Calculated properties

crystal & space group & system & theory & remark & result & expt. \\
\hline
rhombohedral TlGaPAs(11-20) & R3m, #160 & 4.1 Å film & HSE06 & - & calculated minimum direct energy gap 2.117 eV & - \\
orthorhombic HfTa2Si6(001) & C222, #21 & 19.9 Å film & r²SCAN & - & work function Φ 4.14 eV & - \\
α-PbO2-type SnO2 & Pbcn & (001) surface, 13.1 Å film & LAK & doubtful: it includes the strain energy of another functional's geometry & γ_surf 1.80 J m-2 & - \\
monoclinic In3AlGa2P3As3 & Cm, #8 & - & PBEsol & - & ΔE_f -0.25 eV per atom & - \\
triclinic ordered Cd0.5Zn0.5Te & P1, #1 & neutral vacancy on the tellurium sublattice (V_Te) (site 4 of 4), 32-atom cell, from the pure elements & PET-MAD-S 1.6+D3(BJ) (machine-learned potential) & - & formation energy E_f 3.06 eV & - \\
GaP & R-3m & neutral P interstitial, 28-atom cell & r2SCAN+D3(BJ) & - & net spin magnetization integrated over the cell 1 Bohr magnetons; largest local magnetic moment (spin contribution) 0.169 Bohr magnetons & - \\
tetragonal RuNiAl2 & P4/mmm, #123 & - & PBEsol & - & ΔE_f -0.68 eV per atom & - \\
wurtzite zinc selenide(10-10) & - & 3.5 Å film & PBEsol+D3(BJ) & - & valence band maximum below the vacuum level 5.74 eV & ZnSe (F-43m): ionisation energy = 6.82 eV (vacuum-cleaved surface) \\
orthorhombic ordered Mg0.6Zn0.4O(010) & Immm, #71 & 6.4 Å film & MACE-MPA-0 (machine-learned potential) & - & γ_surf 0.75 J m-2 & - \\
monoclinic KSb & P21/c, #14 & - & HSE06@PBE & - & calculated minimum direct energy gap 1.058 eV & band gap = 0.9 eV \\
hexagonal cesium cadmium bromide(10-10) & - & 6.6 Å film & PBEsol & - & valence band maximum below the vacuum level 5.73 eV & - \\
zincblende gallium arsenide & - & - & PET-MAD-S 1.6 (machine-learned potential) & - & v_L (polycrystal) 4.713 km/s; polycrystalline transverse sound velocity 2.777 km/s; Debye temperature from elastic wave velocities 323.0 K & longitudinal speed of sound = 5.12 km/s, transverse speed of sound = 3.35 km/s (single crystal, 300 K, piezoelectrically active shear mode), Debye temperature = 347 K (calorimetric, heat capacity from 1 to 30 K) \\
monoclinic ordered In0.8Al0.2As(010) & Cm, #8 & 4.3 Å film & r²SCAN & - & valence band maximum below the vacuum level 5.45 eV & - \\
chalcopyrite silver indium selenide(110) & I-42d, #122 & 6.6 Å film & PBE & - & conduction band minimum below the vacuum level 4.32 eV & - \\
trigonal ordered In0.5Ga0.5S & P-3m1, #164 & atomically thin sheet, 2 layers & LDA & - & valence band maximum below the vacuum level 6.12 eV & - \\
rhombohedral ordered AlP0.75As0.25(11-20) & R3m, #160 & 9.8 Å film & PBE & - & conduction band minimum below the vacuum level 4.62 eV & - \\